Simulation summary

Formula & Symmetry & System & Method & Remark & Result & lab value \\
\hline
Hf2CN4 & P-3m1 & +2% uniaxial strain along [0001], other dimensions held & LDA & - & ΔE vs. the undeformed cell 4.984 meV/atom; uniaxial stress (+ tensile, − compressive) 6.942 GPa & - \\
CaH$_2$Pt & R-3m, #166 & - & r2SCAN & - & mean atomic volume 14.4 Å3/atom & - \\
Mn8B3C & P422 & - & OFR2 & - & D(E) averaged from about 0.4 eV below to about 0.4 eV above E$_F$ 1.056 states/eV per atom & - \\
TaMo$_2$VS$_8$ & Pmm2 & +4.5% shear strain between [010] and [100] & HSE06+D3(BJ) & - & computed bandgap energy 0.00 eV & - \\
ZnO & P6$_3$mc & - & PBEsol & without LO-TO splitting & top zone-centre optical mode 540 cm^-1 & - \\
CdSiAsN & I212121 & - & PET-OMat-S (machine-learned potential) & - & formation energy from the elements -0.19 eV/atom & - \\
Pt$_3$NiTi & Cm & - & r2SCAN & - & crystal density 16.02 g/cc; average distance from each atom to its closest neighbor 2.661 Å; a 8.612 Å; unit-cell parameter b 3.843 Å; lattice parameter c 6.028 Å; lattice angle β of the conventional cell 134.0 degrees & - \\
InRbCs$_2$I$_4$ & P2/m & - & PET-OMat-S+D3(BJ) (machine-learned potential) & - & VRH shear modulus G 4.94 GPa; Hill-averaged Young's modulus 12.97 GPa; Poisson's ratio from the Hill-averaged bulk and shear moduli 0.313; longitudinal wave speed c$_L$ in a polycrystal 2.134 km/s; transverse wave speed c$_T$ in a polycrystalline solid 1.113 km/s; Debye temperature from elastic constants 100.2 K & - \\
Li$_{2}$RbPSe$_{2}$S$_{2}$ & Fmm2, no. 42 & - & PET-OMat-S (machine-learned potential) & - & compression modulus 25 GPa & - \\
RuAsP & Pmn2$_1$ & +2% biaxial strain in the (001) plane & r2SCAN & - & a 3.006 Å; unit-cell parameter b 5.388 Å; lattice parameter c 6.008 Å; crystal density 7.063 g/cc; average distance from each atom to its closest neighbor 2.366 Å; minimum distance from Ru to its nearest neighbors 2.351 Å & unstrained RuAsP (loellingite, Pnnm): density 7.41 g/cm³ (298 K) \\
Al$_3$NiTa$_2$ & R-3m & - & PET-OMat-S (machine-learned potential) & - & lowest zone-center optical phonon frequency (negative if imaginary) 109.6 cm^-1 & - \\
HgCu$_2$Zr & Fm-3m & on the lattice of ZrCu2Zn & HSE06 & - & lowest zone-center optical phonon frequency (negative if imaginary) 150.2 cm^-1 & - \\
Na4H2O2BrCl & Pm & -3% uniaxial strain along [010] & r2SCAN & - & computed bandgap energy 4.22 eV & - \\
ZrAu5Sb & P4/mmm & - & HSE06 & - & elastic modulus C$_{33}$ 148.5 GPa; elastic modulus C$_{44}$ 33.71 GPa; Poisson's ratio from the Hill-averaged bulk and shear moduli 0.407; longitudinal wave speed c$_L$ in a polycrystal 3.104 km/s; transverse wave speed c$_T$ in a polycrystalline solid 1.226 km/s; Debye temperature from elastic constants 151.1 K & - \\
M-NbYO$_4$ & - & - & PBEsol & - & formation energy from the elements -3.30 eV/atom & - \\
SnTi$_2$Mg & P4/mmm & - & WC & - & D(E) averaged from about 0.2 eV below to about 0.2 eV above E$_F$ 1.021 states/eV per atom; average band velocity magnitude at E$_F$ 3.056 10⁵ m/s & - \\
Rb2TeBr4I2 & C2/m & - & optB88-vdW & - & computed bandgap energy 1.51 eV & - \\
B2 YZn & - & - & PBEsol & without LO-TO splitting & top zone-centre optical mode 145 cm^-1 & - \\
ordered Cd$_{0.25}$Zn$_{0.75}$Se$_{0.25}$Te$_{0.25}$S$_{0.5}$ & Amm2 & - & PBEsol & - & compression modulus 62 GPa & - \\
Ta2VB4 & Immm & - & LDA & - & D(E) averaged from about 0.2 eV below to about 0.2 eV above E$_F$ 0.351 states/eV per atom & - \\
Ag$_2$GeS$_2$Se & Cmc2$_1$ & - & r2SCAN & - & formation energy from the elements -0.29 eV/atom & - \\
Au$_3$Cd$_2$Si & R-3m & on the lattice of Cd2Ni3Si & rSCAN & - & computed bandgap energy 0.00 eV & - \\
ordered Cd$_{0.25}$Zn$_{0.75}$Se$_{0.75}$Te$_{0.25}$ & P3m1 & - & PBEsol & - & electron effective mass 0.07 mₑ & - \\
TaNa$_2$RbSe$_4$ & I-42m & at 2 GPa & PBEsol & - & mean atomic volume 28.3 Å3/atom & - \\
W$_5$TiSb$_2$ & P-4m2 & - & SG4 & - & D(E) averaged from about 0.2 eV below to about 0.2 eV above E$_F$ 0.527 states/eV per atom & - \\
γ-CuI & F-43m & at 0.5 GPa & PBEsol & without LO-TO splitting & top zone-centre optical mode 149 cm^-1 & CuI (F-43m) at ambient pressure: highest zone-centre phonon 133 cm⁻¹ (single crystal, 80 K, Raman) \\
Sn$_2$Ca$_4$SeO$_7$ & Pm & - & MACE-MPA-0 (machine-learned potential) & - & lowest zone-center optical phonon frequency (negative if imaginary) 69.57 cm^-1 & - \\
AuV$_5$ & Cmmm & - & SevenNet-l3i5 (machine-learned potential) & - & formation energy from the elements 0.02 eV/atom & - \\
Ag$_3$ScAs$_2$O$_8$ & C2/m & +3% uniaxial strain along [010] & r2SCAN & - & mean electronic dielectric constant ε$_∞$ 4.070; polarization-averaged long-wavelength refractive index 2.018 & - \\
ordered CsK$_{0.5}$Rb$_{0.5}$AuP & Pm & at 8 GPa & evGW@r2SCAN & - & computed minimum direct energy gap 1.375 eV & - \\
SrZrV2O8 & P-3m1 & - & r2SCAN & - & computed bandgap energy 3.44 eV & - \\
CaInN & P4/nmm & - & PBEsol & - & formation energy from the elements -0.63 eV/atom & - \\